Simulation summary

1. tetragonal K2Ag2SeTe (No. 99): PBEsol unit cell dimension a 4.574 angstrom, c lattice constant 7.750 angstrom, density 5.125 g/cm³, mean NN distance 2.998 angstrom, shortest Se nearest-neighbour distance 2.799 angstrom, maximum first-shell Se–neighbour separation r_max 2.799 angstrom
2. rhombohedral Ge2Sb4Se3Te5 (No. 160), +0.75% biaxial strain in the (0001) plane: rev-vdW-DF2 unit cell dimension a 4.219 angstrom, c lattice constant 79.82 angstrom, density 6.102 g/cm³, mean NN distance 2.926 angstrom, shortest Ge nearest-neighbour distance 2.721 angstrom, maximum first-shell Ge–neighbour separation r_max 2.839 angstrom
3. monoclinic RuCoSi2 (No. 4), -1% biaxial strain in the (001) plane: PBEsol unit cell dimension a 4.515 angstrom, length of lattice vector b 4.515 angstrom, c lattice constant 4.612 angstrom, density 7.638 g/cm³, mean NN distance 2.320 angstrom, shortest Co nearest-neighbour distance 2.308 angstrom
4. tetragonal WO3 (No. 113): PBE unit cell dimension a 7.652 angstrom, c lattice constant 3.921 angstrom, density 6.707 g/cm³, mean NN distance 1.810 angstrom; vs expt.: WO3 (γ, monoclinic, distorted ReO3 type, P21/c): density = 7.21 g/cm³ (295 K)
5. rhombohedral Zr3Si3N8 (No. 146), -2.4% biaxial strain in the (0001) plane: r2SCAN unit cell dimension a 9.020 angstrom, c lattice constant 6.808 angstrom, density 4.881 g/cm³, mean NN distance 1.796 angstrom, shortest N nearest-neighbour distance 1.691 angstrom, maximum first-shell N–neighbour separation r_max 1.972 angstrom
6. hexagonal Ge2SiC (No. 187), at 4 GPa: rev-vdW-DF2 unit cell dimension a 3.754 angstrom, c lattice constant 5.536 angstrom, density 4.556 g/cm³, mean NN distance 2.167 angstrom, shortest Ge nearest-neighbour distance 2.167 angstrom, maximum first-shell Ge–neighbour separation r_max 2.167 angstrom
7. monoclinic Ga5AlN2P4 (No. 8), -2% uniaxial strain along [010]: PBEsol unit cell dimension a 13.60 angstrom, length of lattice vector b 3.548 angstrom, c lattice constant 8.607 angstrom, density 4.381 g/cm³, mean NN distance 2.123 angstrom, shortest N nearest-neighbour distance 1.971 angstrom
8. orthorhombic ordered Hf0.5Ti0.5N (No. 59): PBEsol unit cell dimension a 3.094 angstrom, length of lattice vector b 4.372 angstrom, c lattice constant 6.159 angstrom, density 10.14 g/cm³, mean NN distance 2.149 angstrom, shortest Ti nearest-neighbour distance 2.118 angstrom
9. LuNi2 Laves phase (No. 227): PBE unit cell dimension a 7.083 angstrom, density 10.93 g/cm³, mean NN distance 2.648 angstrom, shortest Lu nearest-neighbour distance 2.937 angstrom, maximum first-shell Lu–neighbour separation r_max 3.067 angstrom; vs expt.: a = 7.083 Å (diffraction)
10. beta-Pt2Si, at 5 GPa: PBEsol unit cell dimension a 6.456 angstrom, c lattice constant 3.509 angstrom, density 16.45 g/cm³, mean NN distance 2.415 angstrom, mean first-shell distance ⟨R⟩ for the Pt site 2.653 angstrom; vs expt.: Pt2Si (Fe2P type, P-62m) at ambient pressure: a = 6.44, c = 3.573 Å; Pt2Si (β, Fe2P type, P-62m) at ambient pressure: density = 16.271 g/cm³ (X-ray density)
11. orthorhombic Mn2FeNi3 (No. 47): PBEsol unit cell dimension a 2.432 angstrom, length of lattice vector b 3.563 angstrom, c lattice constant 7.308 angstrom, density 8.962 g/cm³, mean NN distance 2.418 angstrom
12. Li2TaNbO6 (R3), +2.4% uniaxial strain along [1-100]: PBEsol unit cell dimension a 5.225 angstrom, c lattice constant 13.72 angstrom, density 5.978 g/cm³, mean NN distance 1.932 angstrom, shortest Li nearest-neighbour distance 2.039 angstrom, maximum first-shell Li–neighbour separation r_max 2.322 angstrom
13. BiSc2InN4 (P4/mmm): PBEsol unit cell dimension a 4.676 angstrom, c lattice constant 4.722 angstrom, density 7.555 g/cm³, mean NN distance 2.338 angstrom, shortest Sc nearest-neighbour distance 2.338 angstrom, maximum first-shell Sc–neighbour separation r_max 2.361 angstrom
14. orthorhombic MgMnF4 (No. 65), +2% uniaxial strain along [010]: PBE unit cell dimension a 6.850 angstrom, length of lattice vector b 7.003 angstrom, c lattice constant 3.185 angstrom, density 3.374 g/cm³, mean NN distance 2.048 angstrom, shortest Mg nearest-neighbour distance 2.012 angstrom
15. CuAu-ordered Ga2AsSb (P-4m2), -2.4% biaxial strain in the (001) plane: r2SCAN unit cell dimension a 4.075 angstrom, c lattice constant 6.021 angstrom, density 5.583 g/cm³, mean NN distance 2.504 angstrom, shortest Ga nearest-neighbour distance 2.473 angstrom, maximum first-shell Ga–neighbour separation r_max 2.597 angstrom
16. Zr2GeSiO8 (I-4): PBE unit cell dimension a 4.845 angstrom, c lattice constant 10.64 angstrom, density 5.465 g/cm³, mean NN distance 1.807 angstrom
17. IrMoO4, nanosheet: PBEsol unit cell dimension a 3.003 angstrom, length of lattice vector b 4.742 angstrom, mean NN distance 2.018 angstrom, distance between the outermost atomic planes 2.450 angstrom
18. Nb2Se5 (I4/mmm): PBE unit cell dimension a 6.833 angstrom, c lattice constant 12.02 angstrom, density 3.437 g/cm³, mean NN distance 2.453 angstrom, shortest Se nearest-neighbour distance 2.404 angstrom, maximum first-shell Se–neighbour separation r_max 2.489 angstrom
19. rhombohedral AlGaZnO4 (No. 160), -3% uniaxial strain along [11-20]: PBE unit cell dimension a 3.182 angstrom, c lattice constant 26.13 angstrom, density 5.046 g/cm³, mean NN distance 1.934 angstrom, shortest Al nearest-neighbour distance 1.994 angstrom, maximum first-shell Al–neighbour separation r_max 2.151 angstrom
20. tetragonal Ba3ZrSn2O9 (No. 123), at 4 GPa: PBEsol unit cell dimension a 4.128 angstrom, c lattice constant 12.31 angstrom, density 7.000 g/cm³, mean NN distance 2.223 angstrom, shortest O nearest-neighbour distance 2.038 angstrom, maximum first-shell O–neighbour separation r_max 2.076 angstrom
21. fluorite-type CoSi2, +0.5% uniaxial strain along [111]: PBEsol unit cell dimension a 5.317 angstrom, density 5.087 g/cm³, mean NN distance 2.301 angstrom, shortest Co nearest-neighbour distance 2.301 angstrom, maximum first-shell Co–neighbour separation r_max 2.306 angstrom, mean lateral strain ε_lat -0.139 %; vs expt.: unstrained CoSi2 (CaF2 type, Fm-3m): a = 5.37 Å; unstrained CoSi2 (cubic, Fm-3m): density = 4.95 g/cm³
22. SiGe5N8 (Pm), +3% biaxial strain in the (001) plane: PBE unit cell dimension a 8.310 angstrom, length of lattice vector b 3.184 angstrom, c lattice constant 7.995 angstrom, density 4.621 g/cm³, mean NN distance 1.844 angstrom, shortest Ge nearest-neighbour distance 1.853 angstrom
23. monoclinic In6PAs3Sb2 (No. 8): PBEsol unit cell dimension a 5.868 angstrom, length of lattice vector b 5.740 angstrom, c lattice constant 17.36 angstrom, density 6.751 g/cm³, mean NN distance 2.732 angstrom, β (conventional cell) 91.10 degrees
24. FeCoPd (P3m1), +2% uniaxial strain along [0001]: PBEsol unit cell dimension a 2.612 angstrom, c lattice constant 6.297 angstrom, density 9.869 g/cm³, mean NN distance 2.506 angstrom, shortest Fe nearest-neighbour distance 2.452 angstrom, maximum first-shell Fe–neighbour separation r_max 2.647 angstrom